crystal & space group & system & method & ΔE$_{f}$ [eV per atom] & experiment \\
\hline
B$_{3}$As$_{2}$P & #36 & - & r2SCAN & -0.21 & - \\
V2PtC & P63/mmc & - & r2SCAN & -0.64 & - \\
intermetallic Ti$_{4}$Fe$_{3}$Hg$_{2}$ & #139 & - & r2SCAN & -0.14 & - \\
magnesium osmium molybdenum oxide (Mg$_{23}$OsMo$_{8}$O$_{48}$) & #146 & - & HSE06 & -2.37 & - \\
Fe & Im-3m & no spin & r2SCAN & 1.06 & - \\
manganese oxide (Mn$_{5}$O$_{8}$) & #12 & - & r2SCAN & -2.07 & - \\
CsY3Bi2Se2 & R-3m & - & r²SCAN+rVV10 & -1.57 & - \\
intermetallic Lu$_{2}$RuAl & #38 & - & r2SCAN & -0.42 & - \\
yttrium carbide (Y$_{4}$C$_{7}$) & #14 & - & r2SCAN & -0.45 & - \\
intermetallic Ti$_{3}$Mo$_{3}$Re & #62 & - & r2SCAN & -0.19 & - \\
CaYGaGeO$_{6}$ & #6 & - & r²SCAN+rVV10 & -2.82 & - \\
Mn3SnSb2 & P63/mmc & - & r2SCAN & -0.16 & - \\
Lu2S3 & R-3c & - & r2SCAN & -2.31 & - \\
Mo2AlC & P-6m2 & - & r2SCAN & -0.08 & - \\
ScSbO$_{3}$ & #163 & - & r2SCAN & -2.60 & - \\
Hf2Nb5C5 & P-1 & - & r2SCAN & -0.74 & - \\
uranium zirconium carbide (UZr$_{3}$C$_{4}$) & #13 & - & r2SCAN & -0.84 & - \\
AuSi$_{7}$(P$_{2}$O$_{7}$)$_{8}$ & #2 & - & HSE06 & -2.29 & - \\
BaIn$_{2}$SiSe$_{6}$ & #97 & - & HSE06+D3 & -0.94 & - \\
intermetallic Ni$_{3}$CuZn$_{4}$ & #139 & - & r2SCAN & -0.21 & - \\
NaInS2 & R-3m & - & r2SCAN & -1.11 & - \\
langbeinite-type Rb$_{2}$Mg$_{2}$W$_{3}$O$_{12}$ & - & - & r2SCAN & -2.54 & - \\
NpB$_{6}$O$_{12}$ & #148 & - & r²SCAN+rVV10 & -2.58 & - \\
intermetallic Pd$_{4}$Be$_{19}$ & #215 & non-spin-polarized & r²SCAN+rVV10 & -0.24 & - \\
bismuth oxyselenide & #139 & - & r²SCAN+D4 & -1.10 & formation enthalpy -437.7 kJ/mol (298 K, temperature dependence of measured decomposition pressure) \\
potassium tungsten silicide (KW$_{3}$Si$_{6}$) & #12 & - & r²SCAN+rVV10 & -0.20 & - \\
intermetallic Cs$_{2}$Pt$_{2}$In & #12 & - & r²SCAN+rVV10 & -0.19 & - \\
titanium copper antimonide (Ti$_{2}$CuSb$_{3}$) & #115 & - & r2SCAN & -0.33 & - \\
Li$_{4}$Sr$_{4}$Sb$_{3}$As & #6 & - & r²SCANh & -1.18 & - \\
zirconium nitride (Zr$_{3}$N) & #182 & - & LDA & -1.11 & - \\
Sr$_{23}$HgSi$_{8}$O$_{40}$ & #75 & - & r2SCAN & -3.14 & - \\
KBa$_{15}$Sr$_{7}$GdAs$_{16}$ & #1 & - & r²SCANh & -1.29 & - \\